Calculated properties

| Formula | Space group | Case | Method | Remark | Result | experimental value |
|---|---|---|---|---|---|---|
| CoGe | Pnma | - | GGA-PBEsol | - | volume 13 Å³/atom | - |
| LiCrRhO4 | Imma, no. 74 | - | PBE+U | - | largest spin moment on one atom 2.920 μB | - |
| ThPd2Si2 | I4/mmm, no. 139 | (001) biaxial strain, ε∥ = +2.4%, ε⊥ = 0 | r2SCAN meta-GGA | - | lowest optical phonon at the zone centre (negative if imaginary) 78.68 cm⁻¹ | - |
| cubic Laves phase HfV2 | - | -1% biaxial strain parallel to (001) | GGA-PBEsol | - | density of states within about 0.2 eV of the Fermi level 2.085 states/eV per atom; energy relative to the unstrained cell 0.141 meV/atom; mean in-plane stress, positive in tension -0.266 GPa | - |
| Pb3SSe2 | Immm, no. 71 | - | DFT-LDA | doubtful: it includes the strain energy of another functional's geometry | formation energy -0.5 eV/atom | - |
| BeCd2S2Se | P3m1, no. 156 | - | GGA-PBE | - | bulk modulus 57 GPa | - |
| CaMnAsBi | I4/mmm, no. 139 | +3% biaxial strain parallel to (001) | GGA-PBEsol | - | largest spin moment on one atom 3.522 μB | - |
| Al2PAs | P3m1, no. 156 | - | DFT-LDA | - | elastic constant C13 43.81 GPa; elastic constant C33 159.8 GPa; elastic constant C44 38.85 GPa; Poisson's ratio (Hill average) 0.273; Vickers hardness (empirical estimate) 6.674 GPa; longitudinal speed of sound in a polycrystal 6.712 km/s | - |
| K5SeCl3 | P-62m, no. 189 | - | HSE06 hybrid DFT | - | computed smallest direct gap 1.590 eV | - |
| Na4CuPdF8 | P-1, no. 2 | -0.8% biaxial strain parallel to (100) | GGA-PBEsol | - | largest spin moment on one atom 0.695 μB; energy relative to the unstrained cell 0.326 meV/atom; mean in-plane stress, positive in tension -0.489 GPa | - |
| In5AlP4As2 | Cm, no. 8 | +2% biaxial strain parallel to (001) | GGA-PBEsol | doubtful: the gap is so narrow that the bands may be inverted | electron effective mass 0.03 m_e | - |
| ZnSiN2 | R3m, no. 160 | - | GGA-PBEsol | doubtful | static dielectric constant 11 | - |
| CuZr | Cm, no. 8 | +1% biaxial strain parallel to (001) | r2SCAN meta-GGA | - | longest distance from Zr to its first shell of neighbours 3.379 Å; strain normal to the (001) plane -1.139 % | - |
| HfZr3C2N2 | Pmm2, no. 25 | fixed HfTi3C2N2 cell | GGA-PBEsol | - | mean distance to the nearest neighbour 2.155 Å; mean distance from the Zr site to its 6 nearest neighbours 2.176 Å | - |
| H2PbMoO6 | R-3 | - | PET-OMAD-S (machine-learned potential) | without LO-TO splitting | highest zone-center phonon 1303 cm-1 | - |
| Li2MgCd | P63/mmc, no. 194 | - | PET-MAD-S 1.6 (machine-learned potential) | - | volume 21 Å³/atom | - |
| MgCl2 | - | isolated sheet, fixed MgBr2 cell | GGA-PBEsol | - | lowest optical phonon at the zone centre (negative if imaginary) 147.2 cm⁻¹ | - |
| AgAlCl4 | P-42c, no. 112 | - | GGA-PBEsol | - | hole mass (harmonic mean over directions) 1.603 m_e; shear modulus (Hill average) 2.56 GPa; Young's modulus (Hill average) 6.94 GPa; elastic constant C11 10.23 GPa; elastic constant C12 4.48 GPa | - |
| CuCrO2 | C2/m, no. 12 | - | GGA-PBE | - | highest zone-centre vibration of the computed cell 650.0 cm⁻¹; largest spin moment on one atom 2.340 μB | CuCrO2 (R-3m): ordered moment 2.8 μB (single crystal, for Cr, 5 K, neutron diffraction) |
| MgAuP | P-62m, no. 189 | - | GGA-PBE | - | lowest optical phonon at the zone centre (negative if imaginary) -80.52 cm⁻¹ | - |
| GeSi2N4 | Pm, no. 6 | at 5 GPa | PBE+D3 | - | computed smallest direct gap 3.864 eV | - |
| Mn3Co3Ge2 | Amm2, no. 38 | - | GGA-PBE | - | lattice constant a 4.150 Å; lattice constant b 5.180 Å; lattice constant c 8.750 Å; density 8.596 g/cm³; mean distance to the nearest neighbour 2.493 Å | - |
| B1 TaC | - | - | LAK | without LO-TO splitting | highest zone-center phonon 530 cm-1 | - |
| TlAl2CAs | P4mm, no. 99 | +2% biaxial strain parallel to (001) | DFT-LDA | doubtful: the average over energy may be far from the value at the Fermi level itself, and can even change the other way | density of states within about 0.2 eV of the Fermi level 0.081 states/eV per atom | - |
| MgZn3SSe3 | Pm, no. 6 | +1% biaxial strain parallel to (001) | MACE-MPA-0 (machine-learned potential) | - | volume 24 Å³/atom | - |
| ThCr2B6 | Immm, no. 71 | under uniaxial strain of -3% in the [001] direction | r2SCAN meta-GGA | - | lattice constant a 3.119 Å; lattice constant b 6.611 Å; lattice constant c 8.091 Å; density 7.980 g/cm³; mean distance to the nearest neighbour 1.929 Å; shortest distance from Th to its first shell of neighbours 2.831 Å | ThCr2B6 (Immm): a = 3.158, b = 6.591, c = 8.364 Å (X-ray diffraction, on the paper's own axes) |
| Hf3NbO8 | Cmmm, no. 65 | - | r2SCAN meta-GGA | - | volume 11 Å³/atom | - |
| CsY2CAs | P4mm, no. 99 | -1% biaxial strain parallel to (001) | PET-MAD-S 1.6 (machine-learned potential) | - | volume 34 Å³/atom | - |
| cubic BaZrO3 | Pm-3m | started as R3m | SevenNet-0 (machine-learned potential) | - | energy relative to the Pm-3m structure 0.00 meV/atom | - |
| Al4Se3S | P3m1, no. 156 | under uniaxial strain of +0.5% in the [11-20] direction | HSE06 hybrid DFT | - | computed band gap 1.7 eV | - |
| TiAl | P-6m2, no. 187 | - | SCAN | - | density of states within about 0.2 eV of the Fermi level 0.785 states/eV per atom; mean Fermi velocity 3.887 10⁵ m/s; spin polarisation near the Fermi level -26.45 %; largest spin moment on one atom 0.530 μB; energy relative to the CuPt type structure -74.55 meV/atom | - |
| VW3S4Se4 | P3m1 | - | PBE+D3(BJ) | - | magnetic moment 0.1 μB/atom | - |